tantalum vanadium silicide TaV2Si6 (space group C222); DFT (PBEsol); calculated band gap Eg 0.00 eV
indium aluminum arsenide InAl2As3 (space group I-4m2), in the InAl2P3 lattice; TASK; calculated Eg^dir 2.390 eV
NiO2F2 (space group P-1), +1.2% uniaxial strain along [010]; r²SCAN+rVV10 (remark: without LO-TO splitting); highest phonon wavenumber at q = 0 (without LO–TO splitting) 1252 cm⁻¹
Ga2SiSe (space group I-42d), biaxial ε∥ = -1%, (100) plane; DFT-LDA; calculated Eg^dir 0.994 eV
CuGePSe (space group R3m); RPA@r²SCAN; E_f -0.19 eV per atom
Mg2AsP7 (space group P1), -1% biaxial strain in the (001) plane; DFT-LDA; strain energy 1.394 meV per atom; average in-plane normal stress (+ tensile, − compressive) -1.170 GPa
ThOHBr (space group R-3m); RS-DDH; calculated band gap Eg 5.19 eV
4H-germanium, -0.8% strain applied along the [11-20] axis; DFT (r2SCAN); V/N 22.7 Å³ per atom; vs observed: unstrained Ge (Fd-3m): volume = 22.63 Å³/atom (298 K, diffraction)
W5Mo intermetallic (space group P4/mmm); LDA (VWN); calculated band gap Eg 0.00 eV
hafnium thorium chloride HfThCl8 (space group I-4m2), biaxial ε∥ = +0.5%, (110) plane; DFT (PBEsol); V/N 24.5 Å³ per atom
Al2PSb (space group R3m), at p = 1 GPa; DFT (r2SCAN); volumetric strain -1.406 %
cadmium mercury zinc sulfide CdHgZn2S4 (space group R3m); DFT (r2SCAN); V/N 22.5 Å³ per atom
Sc3NiCu2 intermetallic (space group Cmmm), at p = 4 GPa; DFT (r2SCAN); average DOS within approximately ±0.2 eV of the Fermi level 0.626 states/eV per atom
strontium zinc oxide SrZn2O3 (space group Immm), biaxial ε∥ = -3%, (001) plane; DFT (PBEsol); a-axis length 3.202 angstrom; lattice constant b 4.128 angstrom; lattice parameter c 10.69 angstrom; crystallographic density Dx 6.264 g/cm3; average nearest-neighbour interatomic distance 2.113 angstrom; minimum distance from Sr to its nearest neighbors 2.612 angstrom
RbBrF2 (space group P63/mmc), sheared by +0.75% between the [0001] and [1-100] axes; DFT (PBEsol); ⟨ε∞⟩ 2.174; isotropically averaged refractive index n(λ → ∞) 1.474
AlNi4Sb (space group F-43m); DFT (PBEsol); bulk modulus K 168 GPa